Simulation summary

AuSn2 (space group Fm-3m); LDA; average volume per atom: 24 Å3/atom; vs lab value: AuSn2 (Pbca): volume = 23.72 Å³/atom (diffraction)